compound	symmetry	case	experiment	theory	remark	result
Fe₂LuB₂C	Fmmm	-	-	LDA	-	cell volume per atom 10.2 Å³/atom
zinc silicon nitride(112̄0) surface	R3̄m	thickness t = 8.5 Å	-	HSE06@PBE	-	ionisation energy 6.23 eV
ZnPdTi₂	P4mm	-	-	PET-OMat-S (machine-learned potential)	-	C44 86.46 GPa; ν_H 0.315; longitudinal sound speed in the polycrystalline material 5.252 km/s; S-wave velocity of the polycrystalline material 2.729 km/s; Debye temperature (elastic) 363.3 K
InAlAs2	P3m1	(11-20) surface, 6.2 Å film	-	MS2	-	ionisation energy 5.47 eV
AlTa	P6̄m2	-	AlTa (phase not stated): band gap = 0 eV (metallic, no gap)	optB86b-vdW	-	computed band-gap energy 0.00 eV
AlGaIn₂As₃P(010) surface	Cm	thickness t = 10.3 Å	-	PBE0@PBE	-	computed E_g (direct) 2.430 eV
W₄S₃Se₄Te	Cm	-	-	r²SCAN+D3(BJ)	-	cell volume per atom 20.3 Å³/atom
Ag₂Li	P3̄m1	-	-	PET-OMAD-S (machine-learned potential)	without LO-TO splitting	highest optical phonon frequency at Γ 373 cm^-1
NiPtSi₂	Pmn2₁	-	-	PBEsol	-	electronic density of states near the Fermi level (within about 0.2 eV) 0.272 states/eV per atom
wilkmanite (Ni3Se4)	C2/m	(001) surface, 10.5 Å film	-	SevenNet-l3i5 (machine-learned potential)	-	γ_surf 0.66 J/m²
2H-CuGaO₂(101̄0) surface	-	thickness t = 5.2 Å	-	PBE	-	EA 4.44 eV
Ti₃Se₄	P6₃/m	neutral missing Se atom (6-fold site), in the selenium-rich limit, using a cell of 28 atoms	-	PBEsol	-	formation enthalpy 3.72 eV
Al₂InSb₃	P1	neutral missing In atom (site 2 of 2), supercell size: 24 atoms, reference: pure elements	-	PBE	doubtful	formation enthalpy 2.29 eV
BiNaO₂	C2/c	-	a = 7.392, b = 7.255, c = 5.882 Å (diffraction, on the paper's own axes)	PBE	-	a 7.355 angstrom; cell parameter along the b axis 7.312 angstrom; unit-cell parameter c 5.981 angstrom; D_calc 6.809 g/cm3; mean nearest-neighbour distance 2.218 angstrom; cell angle beta (conventional cell) 126.8 deg
BiSbTe3	P21/m	sheet, 2 layers	-	RPBE+D3	-	EA 4.25 eV
AlSc₂(101̄0) surface	P6₃/mmc	thickness t = 12.7 Å	-	PBE	-	mean nearest-neighbour distance 2.879 angstrom; height difference between the highest and lowest nuclei in the film 11.38 angstrom; min. internuclear distance 2.727 angstrom
Ga₂InN₃	P3m1	-	-	PBEsol	-	computed widest band gap in the vicinity of the Fermi level 0.343 eV; computed energy of the lowest unoccupied state relative to the highest occupied state 0.343 eV
WTiCN	P3m1	Zr replacing Ti, Zr doping level: 25%	-	r2SCAN	-	electronic density of states near the Fermi level (within about 0.4 eV) 0.154 states/eV per atom; spin polarisation near the Fermi level -12.46 %; net μ_spin per cell 3.894 μ_B; max. atomic spin moment m_s 0.762 μ_B
niobium diselenide	P6₃/mmc	sheet, layer count 2	NbSe2 (P63/mmc): work function = 5.9 eV	PBE+D3(BJ)	-	work function φ 5.54 eV
Ta₂PdS₃Se₃	Cm	sheet, 1 monolayer	-	r2SCAN	doubtful	work function φ 5.38 eV
WSiC₂(112̄0) surface	R3m	thickness t = 9.3 Å	-	r2SCAN	-	work function φ 4.63 eV
SrCu2As2	P-3m1	-	-	r2SCAN	-	a 4.055 angstrom; unit-cell parameter c 7.244 angstrom
rock-salt NaF	Fm-3m	(001) surface, 13.9 Å film	bulk NaF (Fm-3m): band gap = 11.5 eV (approximate value)	PBEsol	-	computed band-gap energy 5.80 eV
Al₂TeSe	R3m	sheet, 1 monolayer	-	PBE+D3(BJ)	-	cleavage energy E_cl 0.29 J/m²